Task: estimate the PBEsol result for a (100)-oriented surface of YVGe in P4/nmm (3.9 Å film).
Answer: theoretical band gap 0.0 eV

Task: estimate the HSE06 result for a (11-20)-oriented surface of ordered Ta0.5Nb0.5W2 in P-3m1 (4.5 Å film).
Answer: density of states within about 0.2 eV of the Fermi level 0.720 states/eV per atom

Task: estimate the rVV10 result for a two-dimensional (2D) nanosheet of InClBr2 in C2 (3 layers).
Answer: cleavage energy 0.2 J/m2

Task: estimate the r²SCAN result for Y5ScAl4 in P4/mmm.
Answer: volume 25 Å³/atom

Task: estimate the LDA (VWN) result for CoNi in P-6m2.
Answer: density of states within about 0.2 eV of the Fermi level 1.048 states/eV per atom, mean Fermi velocity 3.099 10⁵ m/s, spin polarisation near the Fermi level -70.10 % and largest spin moment on one atom 1.659 μB
As measured, CoNi (alloy, Fm-3m) has an ordered moment of 1.8 μB (for Co, neutron diffuse scattering).

Q: What does PET-OMAD-S (machine-learned potential) give for a (100)-oriented surface of CaRhSi in P4/nmm (4.1 Å film)?
A: The surface energy is 1.2 J/m2.

Task: estimate the PBEsol+D3(BJ) result for a (010)-oriented surface of SrCuBiS3 in P21/m (7.9 Å film).
Answer: ionization energy 4.4 eV

Task: estimate the r2SCAN+SOC result for FePd3 in I4/mmm.
Answer: density of states within about 0.2 eV of the Fermi level 0.548 states/eV per atom, largest spin moment on one atom 3.472 μB and largest orbital moment on one atom, in size 0.053 μB
Experimentally, FePd3 (Cu3Au type, Pm-3m) has an ordered moment of 2.7 μB (for Fe).

Task: estimate the SevenNet-0+D3(BJ) (machine-learned potential) result for a two-dimensional (2D) nanosheet of TlAu3O6 in C2/m (1 layer).
Answer: energy of formation -0.1 eV/atom

Task: estimate the HSE06 result for a (100)-oriented surface of SrBe2PAs in I4mm (5.6 Å film) (remark: doubtful: the cells may differ in a second way, such as a distortion that only some of them made, so their differences needn't come from the stated change).
Answer: theoretical smallest direct gap 0.337 eV

Q: What does HSE06 give for an Ir-for-Hf substitution (Ir_Hf) in 1T-hafnium disulfide in P-3m1 (1 in 9)?
A: The theoretical widest gap near the Fermi level is 1.753 eV, the theoretical gap between filled and empty levels is 0.000 eV, the net spin moment of the cell is 1 μB and the largest spin moment on one atom is 0.341 μB.
Experimentally, undoped HfS2 (1T layered, P-3m1) has a band gap of 2.0 eV.

Q: What does PET-MAD-S 1.6 (machine-learned potential) give for the (110) surface of In2TeS in Pmn21 (9.4 Å film)?
A: The surface energy is 0.3 J/m2.

Task: estimate the HSE06 result for Hf6In2N in P-3m1 (remark: doubtful: it includes the strain energy of another functional's geometry).
Answer: energy of formation -0.5 eV/atom

Task: estimate the N12 result for HfTiInN in P-3m1.
Answer: density of states within about 0.4 eV of the Fermi level 0.452 states/eV per atom

Q: What does HSE06 give for a (11-20)-oriented surface of CeGa2 in P6/mmm (4.2 Å film)?
A: The work function is 3.9 eV.

Task: estimate the PBEsol result for Pd at a substitutional site (Pd_Ti) (11-fold site) in titanium in P6/mmm (1 in 36).
Answer: density of states within about 0.4 eV of the Fermi level 1.210 states/eV per atom

Q: What does N12 give for a Ge-for-As substitution (Ge_As) in Pd4Cu3As in I4/mmm (1 in 4) (remark: doubtful: it includes the strain energy of another functional's geometry)?
A: The substitution energy is -0.7 eV.

Q: What does LDA give for a (100)-oriented surface of Y3CBi in P4/mbm (3.4 Å film)?
A: The density of states within about 0.2 eV of the Fermi level is 1.206 states/eV per atom.

Q: What does HSE06 give for the (010) surface of Mg2CdZnO4 in Cm (5.0 Å film)?
A: The electron affinity is 3.2 eV.

Q: What does r²SCAN give for an Ag-for-Ru substitution (Ag_Ru) in RuCoCu2 in P4/mmm (1 in 9) (remark: doubtful)?
A: The net spin moment of the cell is 25.68 μB.

Task: estimate the r²SCAN result for NbGa in I41/amd.
Answer: energy of formation -0.4 eV/atom

Task: estimate the r²SCAN result for the (110) surface of Sc2HfCu in P4/mmm (4.4 Å film).
Answer: work function 3.1 eV

Task: estimate the r²SCAN result for the (101) surface of V4Pt5Au in P4/mmm (10.7 Å film) (remark: doubtful).
Answer: mean distance to the nearest neighbour 2.610 Å, distance between the film's outermost nuclei 10.08 Å and shortest distance between two atoms 2.495 Å

Task: estimate the B1WC result for a Ni-for-Li substitution (Ni_Li) in Li2CuAsS4 in I-42m (1 in 8).
Answer: net spin moment of the cell 1 μB